At the EAM (force field) level, intermetallic Fe$_{2}$PdNi$_{9}$ in No. 65 shows a lowest optical phonon at the zone centre (negative if imaginary) of 81.15 cm⁻¹.
At the PW91 level, AlBN$_{2}$ in No. 8 ((001) in-plane biaxial strain of +0.5%) shows a calculated smallest direct gap of 2.764 eV.
At the PBE+D3(BJ) level, Cr2SSe in P4mm shows a density of states within about 0.2 eV of the Fermi level of 0.686 states/eV per atom, a mean Fermi velocity of 2.478 10⁵ m/s, a spin polarisation near the Fermi level of 53.36 % and a largest spin moment on one atom of 0.357 μB.
According to HSE, ellisite (Tl$_{3}$AsS$_{3}$) has a calculated band gap of 1.7 eV.
At the DFT-LDA level, strontium calcium hafnium oxide (SrCaHf$_{2}$O$_{6}$) in No. 121 ((001) in-plane biaxial strain of -3.6%) shows a mean electron mass of 1.19 m_e.
At the GFN1-xTB (tight binding) level, GeSi$_{2}$N$_{4}$ in No. 6 ([001] axis strained uniaxially by -1%) shows a calculated band gap of 3.8 eV.
According to DFT-LDA, ZrAl$_{3}$ (zirconium trialuminide) in No. 139 (fixed TiAl$_{3}$ cell) has a lowest optical phonon at the zone centre (negative if imaginary) of 167.9 cm⁻¹.
At the GLLB-SC level, NaLi$_{3}$C$_{2}$O$_{6}$ in No. 12 (at 8 GPa) (remark: doubtful) shows a hole mass (harmonic mean over directions) of 2.255 m_e.
Experimentally, RbZnF3 (Pm-3m) has a = 4.122 Å. According to DFT-LDA, RbZnF$_{3}$ (rubidium zinc fluoride) in No. 221 has a density of 5.254 g/cm³, a mean distance to the nearest neighbour of 2.185 Å, a lattice constant a of 4.035 Å and a mean distance from the Zn site to its 6 nearest neighbours of 2.017 Å.
At the GGA-PBE level, Na$_{2}$FeO$_{4}$ (sodium ferrate) in No. 63 (NSP calculation) shows a volume of 14 Å³/atom.
At the SevenNet-0 (machine-learned potential) level, Ti$_{2}$CN in No. 123 shows a bulk modulus of 266 GPa.
At the rev-vdW-DF2 level, rhombohedral BiGeSbTe4 in R3m (uniaxial strain ε = -1.2% along [1-100]) shows an energy relative to the unstrained cell of 0.745 meV/atom and a uniaxial stress, positive in tension of -0.614 GPa.
At the HSE level, HgZnSSe in No. 156 shows a calculated smallest direct gap of 0.820 eV.
At the r²SCAN level, intermetallic CaPt$_{2}$ in No. 227 (fixed CaAl$_{2}$ cell) shows a Poisson's ratio (Hill average) of 0.287, a longitudinal speed of sound in a polycrystal of 3.321 km/s, a transverse speed of sound in a polycrystal of 1.816 km/s and an elastic Debye temperature of 217.7 K.
According to GGA-PBEsol, AlGaB2N4 in Amm2 has a longest distance from Al to its first shell of neighbours of 1.853 Å.
At the GGA-PBEsol level, SnSi$_{3}$C$_{4}$ in No. 215 ([111] axis strained uniaxially by -0.5%) shows a lowest optical phonon at the zone centre (negative if imaginary) of 217.4 cm⁻¹.
According to GGA-PBE, rhenium molybdenum oxide (ReMoO$_{6}$) in No. 123 (at 2.5 GPa) has a calculated band gap of 0.0 eV.
At the SevenNet-l3i5 (machine-learned potential) level, Pb2SnHf3O9 in P4/mmm shows an energy of formation of -2.5 eV/atom.
According to GGA-PBEsol, lead mercury telluride (Pb$_{3}$Hg$_{2}$Te$_{5}$) in No. 12 ((100) in-plane biaxial strain of +1.2%) has a density of states within about 0.2 eV of the Fermi level of 0.311 states/eV per atom, an energy relative to the unstrained cell of 1.464 meV/atom and a mean in-plane stress, positive in tension of 0.640 GPa.
At the GGA-PBEsol level, indium gallium aluminum antimonide (InGaAlSb$_{3}$) in No. 8 shows a volume of 31 Å³/atom.
At the GGA-PBEsol level, strontium titanium niobium oxide (Sr$_{2}$TiNbO$_{6}$) in No. 123 shows a bulk modulus of 186 GPa.
According to GGA-PBEsol, Au2PdSn in C2/m (at 0.5 GPa) has a volume of 18 Å³/atom.
According to PET-OMat-S (machine-learned potential), titanium chromium nitride (TiCrN$_{2}$) in No. 74 has a shear modulus (Hill average) of 121.0 GPa, a Young's modulus (Hill average) of 305.6 GPa, a highest zone-centre vibration of the computed cell of 599.1 cm⁻¹, an energy relative to the P4/mmm order of -1.622 meV/atom, a Poisson's ratio (Hill average) of 0.263 and a longitudinal speed of sound in a polycrystal of 8.071 km/s.
According to MEAM (force field), intermetallic Co$_{2}$Cu$_{3}$ in No. 166 ((0001) in-plane biaxial strain of -0.5%) has a volume of 12 Å³/atom.
At the SCAN level, tin zinc telluride (SnZnTe$_{2}$) in No. 140 shows a density of states within about 0.2 eV of the Fermi level of 0.418 states/eV per atom.
According to GGA-PBE, Al$_{4}$Se$_{3}$S in No. 156 ([11$\bar{2}$0] axis strained uniaxially by +1%) has a calculated band gap of 1.1 eV.
At the HSE06@PBE level, AgInAsCl in P3m1 (+2% biaxial strain in the (0001) plane) shows a calculated smallest direct gap of 0.936 eV.
At the r²SCAN level, scandium gallium nitride (Sc$_{2}$GaN$_{3}$) in No. 139 shows a bulk modulus of 210 GPa.
At the SevenNet-0 (machine-learned potential) level, GaAlBAs$_{3}$ in No. 156 ((0001) in-plane biaxial strain of +0.8%) shows a volume of 20 Å³/atom.
As measured, TaSe2 (P63/mmc) has a volume of 21.67 Å³/atom (diffraction). According to PBE+D3(BJ), 4Hb-TaSe2 in P63/mmc has a volume of 21 Å³/atom.
According to GGA-PBEsol, intermetallic PdCuSn$_{8}$ in No. 21 has a volume of 24 Å³/atom.
In the lab, Ta2O5 (Pmmm) shows a volume of 12.73 Å³/atom (diffraction). At the PET-OMAD-S (machine-learned potential) level, Ta2O5 in Pmmn shows a volume of 14 Å³/atom.